DFT results

L12 TiPt3 [Pm-3m], Y substituting for Ti, 1 in 8 | DFT (r2SCAN) | N(E) within ~0.4 eV of E_F 0.464 states/eV per atom
Co4Pt4Ni [I4/mmm], (110) face, 11.2 Å film | DFT (r2SCAN) | work function 4.92 eV
Hg4BiS2Cl5 [P21], Pb substituting for Hg (site 2 of 4), 1 in 8 | GW (G₀W₀@PBE) | calculated largest gap near E_F 3.435 eV | calculated E_LUMO − E_HOMO 3.435 eV; vs experimental value: undoped Hg4BiS2Cl5 (P21): band gap = 2.52 eV (powder, diffuse reflectance)
Ta2NbWC4 [R3m] | hybrid DFT (HSE06) (remark: doubtful: it includes the strain energy of another functional's geometry) | E_form -0.48 eV atom⁻¹
Sr2ZrMnO6 [Fm-3m] | r²SCAN+rVV10 (remark: not the ground state) | largest single-site spin moment (m_max) 2.584 μB
ZrAgAl, (001) film, about 11 Å thick (on the ordered crystal's own axes), with Hg for the outermost Ag | GAM | work function 4.17 eV
ordered In0.625Ga0.375As [Pmm2], P at the As position (P_{As}) (site 1 of 6), 1 in 16 | GAM (remark: doubtful: it includes the strain energy of another functional's geometry) | substitutional energy -0.05 eV
Al6P5Sb [C2], (100) face, 17.7 Å film | WC | EA 4.43 eV